{"compound": "Sn2SiGeO8", "space_group": "Immm, no. 71", "method": "rVV10", "formation energy from the elements [eV per atom]": -1.91}
{"compound": "cubic Bi2Sn2O7", "method": "PBE", "formation energy from the elements [eV per atom]": -1.48}
{"compound": "Cs2TiCl4Br2", "space_group": "Imm2, no. 44", "method": "PBE", "remark": "doubtful: it includes the strain energy of another functional's geometry", "formation energy from the elements [eV per atom]": -1.80}
{"compound": "TiSiO4", "space_group": "P2, no. 3", "method": "PBE", "formation energy from the elements [eV per atom]": -2.84}
{"compound": "Sn3Si2CGe4", "space_group": "Imm2, no. 44", "method": "PBE", "remark": "doubtful: it includes the strain energy of another functional's geometry", "formation energy from the elements [eV per atom]": 0.23}
{"compound": "lithium aluminum gallium sulfide (Li3Al2GaS6)", "space_group": "C2, no. 5", "method": "PBE+D3(BJ)", "formation energy from the elements [eV per atom]": -1.10}
{"compound": "niobium iron selenide (Nb4FeSe8)", "space_group": "C2/m, no. 12", "system": "2D slab, thickness 1 layer", "method": "LDA", "remark": "doubtful: it includes the strain energy of another functional's geometry", "formation energy from the elements [eV per atom]": -0.85}
{"compound": "scandium vanadium telluride (ScVTe10)", "space_group": "Amm2, no. 38", "method": "MACE-MPA-0 (machine-learned potential)", "remark": "doubtful: it includes the strain energy of another functional's geometry", "formation energy from the elements [eV per atom]": -0.34}
{"compound": "Sn3SiO8", "space_group": "Pmmm, no. 47", "method": "r2SCAN", "remark": "doubtful: it includes the strain energy of another functional's geometry", "formation energy from the elements [eV per atom]": -1.99}
{"compound": "cesium rubidium palladium bromide (CsRbPdBr6)", "space_group": "F-43m, no. 216", "method": "LDA", "remark": "doubtful: it includes the strain energy of another functional's geometry", "formation energy from the elements [eV per atom]": -1.39}
{"compound": "AuCuSn2 intermetallic", "space_group": "Pnnm, no. 58", "method": "SevenNet-l3i5 (machine-learned potential)", "formation energy from the elements [eV per atom]": -0.09}
{"compound": "zinc blende ZnS", "space_group": "F-43m, no. 216", "method": "LDA", "remark": "doubtful: it includes the strain energy of another functional's geometry", "formation energy from the elements [eV per atom]": -0.88, "observed": "formation enthalpy = -49.2 kcal/mol (zinc blende, 298 K)"}
{"compound": "scandium indium oxide (ScInO3)", "space_group": "R-3, no. 148", "method": "r2SCAN", "formation energy from the elements [eV per atom]": -2.85}
{"compound": "FeCoNi intermetallic", "space_group": "Imm2, no. 44", "method": "MACE-MPA-0 (machine-learned potential)", "formation energy from the elements [eV per atom]": 0.01}
{"compound": "cadmium mercury zinc telluride (CdHgZnTe3)", "space_group": "Cm, no. 8", "method": "MACE-MPA-0 (machine-learned potential)", "formation energy from the elements [eV per atom]": -0.39}
{"compound": "La3Si2", "space_group": "P4/mbm", "method": "MACE-MPA-0 (machine-learned potential)", "formation energy from the elements [eV per atom]": -0.64}
{"compound": "Bi3SbSe3Te3", "space_group": "Cm, no. 8", "method": "r²SCAN+D3(BJ)", "remark": "doubtful: it includes the strain energy of another functional's geometry", "formation energy from the elements [eV per atom]": -0.28}
{"compound": "sodium lithium gallium telluride (NaLiGa2Te4)", "space_group": "I-4, no. 82", "method": "PET-MAD-S 1.6 (machine-learned potential)", "formation energy from the elements [eV per atom]": -0.74}
{"compound": "InGaO3 II", "method": "SevenNet-0 (machine-learned potential)", "formation energy from the elements [eV per atom]": -1.76}
{"compound": "rutile GeO2", "space_group": "P42/mnm", "method": "PBEsol", "formation energy from the elements [eV per atom]": -1.76, "observed": "formation enthalpy = -580.1 kJ/mol (298.15 K)"}
{"compound": "1T-PdTe2", "method": "optB88-vdW", "remark": "doubtful: it includes the strain energy of another functional's geometry", "formation energy from the elements [eV per atom]": -0.21, "observed": "formation enthalpy = -75.75 kJ/mol (298.15 K, solution calorimetry)"}
{"compound": "Al2TeSe", "system": "2D slab", "method": "LDA", "remark": "doubtful: it includes the strain energy of another functional's geometry", "formation energy from the elements [eV per atom]": -0.45}
{"compound": "WSTe", "space_group": "R3m, no. 160", "method": "PBE+D3(BJ)", "formation energy from the elements [eV per atom]": -0.47}
{"compound": "GeBi2Se2Te2", "space_group": "R3m, no. 160", "system": "2D slab, thickness 1 layer", "method": "r²SCAN+rVV10", "remark": "doubtful: it includes the strain energy of another functional's geometry", "formation energy from the elements [eV per atom]": -0.18}